Simulation summary

| Crystal | Symmetry | Case | expt. | Theory | Remark | Result |
|---|---|---|---|---|---|---|
| Ga3Al2P4N | R3m | - | - | MACE-MPA-0 (machine-learned potential) | - | GH 39.07 GPa; VRH Young's modulus 102.1 GPa; single-crystal elastic constant C11 144.0 GPa; single-crystal elastic constant C12 67.02 GPa; single-crystal elastic constant C13 51.91 GPa; single-crystal elastic constant C33 164.4 GPa |
| Mg2HgZnSe4 | R3m | - | - | PET-MAD-S 1.6 (machine-learned potential) | without LO-TO splitting | highest phonon wavenumber at q = 0 (without LO–TO splitting) 325 1/cm |
| Y2Se3 | Fddd | - | density 5.13 g/cm³ | DFT-HSE06 | - | crystal density 4.740 g/cm^3; average nearest-neighbour interatomic distance 2.846 Å; a-axis length 8.240 Å; length of lattice vector b 11.52 Å; c 24.48 Å; mean Y–neighbor distance (6 nearest neighbors) 2.861 Å |
| SnGe | Cm | - | - | PET-MAD-S 1.6 (machine-learned potential) | without LO-TO splitting | highest phonon wavenumber at q = 0 (without LO–TO splitting) 240 1/cm |
| CaGeIn4O8 | R3m | - | - | SevenNet-l3i5 (machine-learned potential) | - | E_form -1.68 eV atom⁻¹ |
| Co3MoN4 | Pmn2_1 | - | - | HISS | doubtful: it relaxed to a cell whose proportions differ from the given one's by over 8% | volume 9.8 Å3/atom |
| MgAuSb | F-43m | - | - | DFT-PBEsol | - | bulk modulus K 80 GPa |
| MgO | Fm-3m | +1.5% shear strain between [001] and [110] | - | rigid-ion Morse (force field) | - | strain energy per atom 0.703 meV/atom; τ 1.577 GPa |
| Li2BaSe2 | P-3m1 | - | - | DFT-PBEsol | - | volume 24.8 Å3/atom |
| SnGe3Si6 | I-4m2 | - | - | PET-MAD-S 1.6 (machine-learned potential) | without LO-TO splitting | highest phonon wavenumber at q = 0 (without LO–TO splitting) 473 1/cm |
| Ca2Co4B4ON | Cmmm | - | - | DFT-r2SCAN | - | polycrystalline longitudinal sound velocity 7.895 km/s; vt (polycrystal) 4.338 km/s; Debye temperature derived from elastic moduli 663.1 K |
| Al5P2Sb2As | P1 | - | - | PET-MAD-S 1.6 (machine-learned potential) | - | volume 24.3 Å3/atom |
| AgCu | Pm-3m | - | - | DFT-PBEsol | - | N(E) within ~0.2 eV of EF 0.287 states/eV per atom; avg. Fermi velocity vF 12.56 10⁵ m/s; single-crystal elastic constant C11 137.2 GPa; single-crystal elastic constant C12 138.2 GPa; single-crystal elastic constant C44 82.25 GPa; direction-averaged Drude plasma frequency 9.049 eV |
| AuAlSiSe4 | I-4 | - | - | vdW-DF3-opt1 | without LO-TO splitting | highest phonon wavenumber at q = 0 (without LO–TO splitting) 412 1/cm |
| copper(I) dicyanamide (CuC2N3) | Cmcm | under biaxial strain of +2% in the (010) plane, other dimensions fixed | unstrained CuC2N3 (Cmcm): highest zone-centre phonon 2294 cm⁻¹ (powder, Raman and infrared spectroscopy) | r2SCAN+D3(BJ) | without LO-TO splitting | highest phonon wavenumber at q = 0 (without LO–TO splitting) 2403 1/cm |
| Sr2ZnPAs | P2_1/m | - | - | DFT-PBEsol | doubtful | electron effective mass 0.55 m₀ |